Simulation summary

tetragonal Cu2ZnI4(101) surface in #121, film 10.6 angstroms in thickness by HSE06 => EA 2.81 eV
MnAu2Ga in Fm-3m, (110) surface, 8.9 Å film by WC => density of states N(E) averaged over approximately EF ± 0.2 eV 0.452 states/eV per atom, near-EF spin polarization -27.75 %, largest on-site spin moment 4.343 μB
rhombohedral Mn3Fe3Co5Si5 in #160 by r2SCAN => theoretical band gap Eg 0.00 eV
cubic ScAgCuIn in #216 by HISS => density of states N(E) averaged over approximately EF ± 0.4 eV 0.256 states/eV per atom
tetragonal Hf3Au5 in #123, point defect V_Au^{0} (site 3 of 3), simulation box of 32 atoms by LDA => density of states N(E) averaged over approximately EF ± 0.4 eV 0.569 states/eV per atom
orthorhombic ScTaCo2Bi2(100) surface in #31, film 8.6 angstroms in thickness by HLE16 => IP 4.53 eV
SrZn2F6 in P-31m, (11-20) surface, 5.3 Å film by PBEsol => EA 3.28 eV
monoclinic TaZn2Al5 in #12, vanadium replacing Ta, 1 of 4 replaced by PBEsol => substitution energy E_sub 0.19 eV
LaYRh4Si4 in Cmmm, Ni substituting for Si (site 1 of 2), 1 in 12 by r2SCAN => unit-cell parameter a 5.783 Å, lattice parameter b 5.781 Å, lattice parameter c 10.14 Å, doped-site bond distance d_avg, averaged over the 5 nearest neighbours 2.475 Å, volume change per atom -0.062 %
chalcopyrite CuAlTe2, point defect Ga_Cu, 1 of 10 replaced by HSE06 => theoretical maximum bandgap in the neighbourhood of the Fermi energy 1.382 eV, theoretical E_gap (HOMO-LUMO) 1.382 eV [experiment: undoped CuAlTe2 (chalcopyrite, I-42d): band gap = 2.06 eV (300 K)]
Sr2SnO4 in P42/ncm, rhenium dopant on a tin site, 1 in 4 by DD-r²SCANH (remark: doubtful) => theoretical maximum bandgap in the neighbourhood of the Fermi energy 3.832 eV [experiment: undoped Sr2SnO4 (Cmce): optical gap = 4.6 eV (roughly, at an unstated temperature, by optical absorption)]
orthorhombic ScZrGa4(010) surface in #44, film 13.1 angstroms in thickness by r2SCAN => specific surface energy 1.63 J m⁻²
orthorhombic ordered Sr0.5Ca1.5Ge(110) surface in #26, film 12.8 angstroms in thickness by WC => IP 1.51 eV
Mg4Zn3 in R-3, Li substituting for Mg (next to 8 Mg and 6 Zn), 1 in 16 by PBEsol => substitution energy E_sub -0.45 eV
tetragonal ScCoBN(100) surface in #129, film 4.9 angstroms in thickness by r2SCAN => density of states N(E) averaged over approximately EF ± 0.2 eV 0.568 states/eV per atom
MoCuAl10 in P-1 by vdW-DF2 => density of states N(E) averaged over approximately EF ± 0.4 eV 0.494 states/eV per atom